{"formula": "zinc-blende InAs", "sg": "F-43m", "case": "+2% uniaxial strain along [111]", "xc": "LDA", "min. optical phonon freq. at Γ (imag. as negative) [cm⁻¹]": 210.7}
{"formula": "CuSbOSe", "sg": "R3m", "case": "at 4 GPa", "xc": "WC+SOC", "remark": "doubtful: the gap is so narrow that the bands may be crossed or inverted", "theoretical electronic band gap [eV]": 0.06}
{"formula": "chalcopyrite ZnSiP2", "sg": "I-42d", "measured": "bulk modulus 97.5 GPa (powder)", "xc": "PBE", "bulk modulus B [GPa]": 84}
{"formula": "NiAs-type PtBi", "xc": "PBE", "basal-plane resistivity scaling figure of merit (ρ0λ) [10⁻¹⁶ Ω m²]": 9.162, "(ρλ)_c [10⁻¹⁶ Ω m²]": 12.18}
{"formula": "BaHfZn2", "sg": "P4/mmm", "case": "-1% uniaxial strain along [110]", "xc": "SevenNet-l3i5 (machine-learned potential)", "remark": "doubtful: it relaxed to a cell whose proportions differ from the given one's by over 8%; without LO-TO splitting", "highest-frequency Γ mode without LO–TO splitting [cm⁻¹]": 161}
{"formula": "TiNbCu3", "sg": "I4mm", "case": "+1.5% shear strain between [110] and [001]", "xc": "PET-OMat-S (machine-learned potential)", "energy difference ΔE with respect to the unstrained lattice [meV per atom]": 0.736, "tangential stress [GPa]": 1.108}
{"formula": "GeSi5", "sg": "P3m1", "xc": "LDA", "theoretical electronic band gap [eV]": 0.60}
{"formula": "ordered NbS0.5SeTe0.5", "sg": "P3m1", "case": "+1% biaxial strain in the (0001) plane, other dimensions held", "xc": "optB88-vdW", "electronic density of states near the Fermi level (within about 0.2 eV) [states/eV per atom]": 1.039, "energy difference ΔE with respect to the unstrained lattice [meV per atom]": 2.635, "mean biaxial stress (tension positive) [GPa]": 1.687}
{"formula": "MoCrB4", "sg": "P6/mmm", "case": "+2.25% uniaxial strain along [1-100]", "xc": "rSCAN", "magnetization M [μB/atom]": 0.00}
{"formula": "ordered AlP0.25As0.5Sb0.25", "sg": "Cm", "xc": "rSCAN", "hole eff. mass (directional harmonic avg.) [m₀]": 0.268}
{"formula": "ordered CdSe0.5Te0.5", "sg": "P3m1", "xc": "r2SCAN", "theoretical direct gap Eg,dir [eV]": 0.665}
{"formula": "BiSmCuO4", "sg": "I4mm", "xc": "revTPSS", "remark": "doubtful: it includes the strain energy of another functional's geometry", "E_f [eV per atom]": -1.75}
{"formula": "AgAuCuIn", "sg": "P3m1", "xc": "PBEsol", "atomic volume [Å³ per atom]": 16.9}
{"formula": "Ti2PtCo", "sg": "P4/mmm", "xc": "PBEsol", "remark": "doubtful", "Fermi velocity averaged over the Fermi surface [10⁵ m/s]": 3.042}
{"formula": "antifluorite Mg2Pb", "case": "+1% uniaxial strain along [110]", "xc": "EAM (force field)", "energy difference ΔE with respect to the unstrained lattice [meV per atom]": -0.057, "σ_uniaxial (tensile > 0) [GPa]": -0.051}
{"formula": "ordered Sc0.75In0.25N", "sg": "P21/m", "xc": "PBEsol", "hole eff. mass (directional harmonic avg.) [m₀]": 0.550}
{"formula": "ordered Si0.5Ge0.5", "sg": "P3m1", "case": "+1.2% uniaxial strain along [11-20]", "measured": "Si0.5Ge0.5 (diamond-type random alloy, Fd-3m): highest zone-centre phonon 490 cm⁻¹ (film, 300 K, Raman scattering)", "xc": "PET-OMat-S (machine-learned potential)", "remark": "without LO-TO splitting", "highest-frequency Γ mode without LO–TO splitting [cm⁻¹]": 465}
{"formula": "WSSe", "case": "two-dimensional structure", "xc": "PBE", "remark": "doubtful", "valence band maximum below the vacuum level [eV]": 5.06}
{"formula": "ordered Ga0.75Al0.25As0.25Sb0.75", "sg": "R3m", "case": "+1.5% biaxial strain in the (0001) plane", "xc": "PBEsol", "unit-cell parameter a [Å]": 4.315, "lattice constant c [Å]": 41.27, "ρ [g/cm3]": 5.063, "mean nearest-neighbor separation [Å]": 2.592, "shortest Ga nearest-neighbour distance [Å]": 2.471, "distance from Ga to its farthest first-shell neighbor [Å]": 2.644}
{"formula": "4H-SnSe2", "case": "-1.5% biaxial strain in the (0001) plane", "measured": "unstrained SnSe2 (P-3m1): volume 25.73 Å³/atom (diffraction)", "xc": "PBE+D3(BJ)", "atomic volume [Å³ per atom]": 25.1}
{"formula": "SnGeSiN4", "sg": "Pm", "case": "-1.5% biaxial strain in the (100) plane", "xc": "SevenNet-l3i5 (machine-learned potential)", "energy difference ΔE with respect to the unstrained lattice [meV per atom]": 4.145, "mean biaxial stress (tension positive) [GPa]": -3.323}
{"formula": "WS3", "sg": "Pm-3m", "case": "-1.2% biaxial strain in the (111) plane", "xc": "GFN1-xTB (tight binding)", "remark": "without LO-TO splitting", "highest-frequency Γ mode without LO–TO splitting [cm⁻¹]": 452}
{"formula": "ZnCdGeSiO6", "sg": "R3", "case": "+3% uniaxial strain along [0001], other dimensions held", "xc": "r2SCAN", "electron effective mass m* [m₀]": 0.28}
{"formula": "ordered CdS0.5Se0.25Te0.25", "sg": "R3m", "case": "+1% biaxial strain in the (0001) plane", "xc": "PBEsol", "theoretical electronic band gap [eV]": 0.00}